First-principles data

formula; space group; observed; functional; result
K2Ti4O9; C2/m; band gap = 3.54 eV (optical absorption edge); DFT-r2SCAN; calculated band gap 3.57 eV
Ti₂Cu₅I₁₃; P1, #1; -; r²SCAN+rVV10; volume 30.8 Å³/atom